Computed values

PBE gives C2TiW (11-20) (P-6m2) (5.4 Å thin film) a vacuum work function of 4.34 eV. PBE gives N2TaW (P-6) (remark: doubtful: the average over energy may be far from the value at the Fermi level itself, and can even change the other way) a density of states within about 0.4 eV of the Fermi energy of 0.448 states/eV per atom. PBEsol predicts that Ru substituting for Mn (site 1 of 2) in MgMn4O6 (P-1) (1 in 12) has a length of lattice vector a of 5.153 Å, a lattice constant b of 5.108 Å, a unit-cell edge length c of 5.763 Å, a mean dopant-site bond length (CN = 4) of 2.069 Å and a volumetric strain based on volume per atom of -2.720 %. Experiment gives ZnAl2Se4 (I-4) a = 5.503, c = 10.9 Å (defect chalcopyrite, 298 K) and a density of 4.37 g/cm³ (chalcopyrite type). PBE gives defect chalcopyrite zinc aluminum selenide a length of lattice vector a of 5.627 Å, a unit-cell edge length c of 10.98 Å, a density of 4.157 g/cc, a mean nearest-neighbour distance of 2.434 Å and an average distance from Al to its 4 nearest neighbors of 2.425 Å. r²SCAN+D3(BJ) gives an isolated sheet of ordered InTe0.5Se0.5 (Cm) (N = 2 layers) a mean nearest-neighbour distance of 2.710 Å, a vertical distance between the top and bottom atoms of 14.49 Å and an average spacing between adjacent layers of 8.783 Å. PBE predicts that a neutral vacant silicon site (Va_Si) in carborundum (P6_3/mmc) (48 atoms/cell) (remark: doubtful) has a density of states within about 0.4 eV of the Fermi energy of 0.214 states/eV per atom. PBE gives Ge2Pd6Si (P3) a mean atomic volume of 15.2 Å³/atom. HSE06@PBE gives KNaTe (001) (Pnma) (9.4 Å thin film) a calculated energy gap of 2.47 eV. r2SCAN gives AlAs6Ga3In2 (Cm) a mean atomic volume of 24.6 Å³/atom. PBEsol gives Zn substituting for Cu in RuCuAl4 (I422) (1 in 4) a length of lattice vector a of 5.980 Å, a unit-cell edge length c of 5.072 Å, a mean dopant-site bond length (CN = 10) of 2.601 Å and a volumetric strain based on volume per atom of 0.360 %. PBEsol gives a substitutional germanium dopant (Ge_Al) (site 1 of 2) in dhcp aluminium (P6_3/mmc) (doped at 1 in 36, biaxially strained by +2% in the (0001) plane) a density of states within about 0.4 eV of the Fermi energy of 0.418 states/eV per atom. Experiment gives In0.5Al0.5N (alloy, wurtzite, P63mc) an optical gap of 2.56 eV (film, sputtered on sapphire, degenerate n-type 10^20-10^21 cm-3, Burstein-Moss shifted). LDA predicts that ordered In0.5Al0.5N (Cm) has a calculated largest energy gap near the Fermi level of 1.196 eV and a calculated E_LUMO − E_HOMO of 1.196 eV. PBE predicts that CdMgO3Zn (P3m1) has a formation energy from the elements of -1.61 eV per atom. PBEsol predicts that Al3As2Sb (I-4m2) has a calculated energy gap of 1.09 eV. PBE gives B3 titanium(IV) carbide (110) (11.6 Å thin film) an electron affinity χ of 2.98 eV. TPSS predicts that a neutral Nb vacancy in NbSiC2 (P63mc) (32-atom cell, from the pure elements) (remark: doubtful: it includes the strain energy of another functional's geometry) has a ΔEf of 3.20 eV. PET-OMat-S (machine-learned potential) gives Mn2NiPd (P4/mmm) an elastic tensor component C44 of 86.55 GPa, a Hill-averaged Poisson ratio of 0.338, a polycrystalline longitudinal sound velocity of 4.835 km s⁻¹, a polycrystalline transverse sound velocity of 2.394 km s⁻¹ and a Debye temperature (elastic) of 334.7 K. PBE+D3(BJ) predicts that an isolated sheet of indium(II) telluride (R3m) (N = 2 layers) has an E_vac − E_VBM of 5.04 eV. PBEsol gives AlCu (P2_1/m) a density of states within about 0.2 eV of the Fermi energy of 0.207 states/eV per atom. PBE gives the (110) surface of HfTiN2 (P4/mmm) (6.5 Å film) a vacuum work function of 2.53 eV. Experimentally, HgTe (F-43m) has a volume of 33.85 Å³/atom (diffraction). PET-OMat-S+D3(BJ) (machine-learned potential) gives coloradoite (mercury(II) telluride) a mean atomic volume of 35.2 Å³/atom. LDA gives the (101) surface of W2B (I4/mcm) (7.2 Å film) (remark: doubtful: it includes the strain energy of another functional's geometry) a specific surface energy of 3.94 J/m^2. PBE+D3(BJ) gives Se8TaW3 (Pmm2) (remark: doubtful) a density of states within about 0.4 eV of the Fermi energy of 0.260 states/eV per atom. Experimentally, Al0.40Ga0.60As (alloy, F-43m) has a band gap of 1.92 eV (film, 296 K, band-edge photoluminescence peak energy, composition by AES). vdW-DF2 predicts that Zn substituting for Ga (site 1 of 3) in Ga3Al2As5 (Cm) (1 in 9) has a calculated largest energy gap near the Fermi level of 0.561 eV and a calculated E_LUMO − E_HOMO of 0.000 eV.